First-principles data

Q: What does DFT (r2SCAN) give for cinnabar mercuric telluride in P3121?
A: The heat of formation is -0.17 eV per atom.
In the lab, HgTe (F-43m) shows a formation enthalpy of -33.9 kJ/mol (298 K).

Q: What does an optimally tuned hybrid (PBE-based, with a spin-orbit correction) give for LaTiTaO6 in C2?
A: The calculated difference between the minimum direct gap and the fundamental gap with the optimally tuned hybrid functional is 0.14 eV.

Task: estimate the DFT (r2SCAN) result for KBeP in P63/mmc.
Answer: calculated density 2.11 g/cm^3 and E_coh per atom 3.24 eV per atom

Task: estimate the r2SCAN+rVV10 result for NiCr2Se4 in C2/m.
Answer: heat of formation -0.70 eV per atom

Q: What does DFT (r2SCAN) give for Mn2Be in I4/mcm?
A: The V/N is 11.7 Å^3/atom.

Task: estimate the r2SCAN+rVV10 result for Cs2PtI6 in Fm-3m.
Answer: V/N 40.4 Å^3/atom
Experimentally, it has a volume of 40.73 Å³/atom (diffraction).

Task: estimate the DFT (r2SCAN) result for barium titanium selenide in Pna21.
Answer: net spin moment 0.00 Bohr magnetons per atom

Q: What does a study of an altermagnet's splitting in HSE06 (with r2SCAN+U+rVV10's k-mesh correction) give for NiMnBr4 in P21212?
A: The average altermagnetic splitting ⟨ΔE⟩ from HSE06 is 0.059 eV.

Q: What does r2SCAN+rVV10 give for Hg2SnSe4 in I-4?
A: The heat of formation is -0.32 eV per atom.

Q: What does DD-r2SCANH with spin-orbit coupling give for Bi3O3(OH)F2 in P1?
A: The calculated band-gap energy is 4.69 eV.

Task: estimate the DFT (r2SCAN) result for AsSeS in P3121.
Answer: V/N 30.1 Å^3/atom

Task: estimate the r2SCAN+rVV10 result for CsGaBr3 in Fm-3m.
Answer: V/N 32.4 Å^3/atom